First-principles data

HLE17 predicts that a (10-10)-oriented KBiS2 surface in P-3m1, #164 (10.5 Å slab) has a calculated VBM–CBM gap of 2.04 eV. As measured, bulk KBiS2 (R-3m) has a band gap of 1.55 eV (powder, diffuse reflectance).

GGA-PBEsol gives a (11-20) thin film of Ga4AlN2P3 (film thickness ~7 Å, plane indexed on the ordered lattice, As replacing the outermost P atoms) a calculated VBM–CBM gap of 1.12 eV.